First-principles data

Calculations on barium silver sulfide (BaAg2S2) (P-3m1, trigonal) (+3% biaxial strain in the (10-10) plane, other dimensions held) with PBEsol yield a computed smallest direct gap of 0.665 eV.

When unstrained LiNbO3 (R3c) is measured, the smallest direct gap is 4.12 eV (optical absorption). With PBE0@PBE, we obtain for lithium niobium oxide (LiNbO3) (C2/m, monoclinic) (+0.5% uniaxial strain along [010]) a computed smallest direct gap of 6.454 eV.

Calculations on zinc tin oxide (ZnSnO2) (P4/nmm, tetragonal) with r²SCAN yield a computed smallest direct gap of 1.742 eV.

Calculations on magnesium cadmium zinc oxide (MgCd2ZnO4) (P3m1, trigonal) (-0.5% biaxial strain in the (11-20) plane) with PBE yield a computed smallest direct gap of 0.388 eV.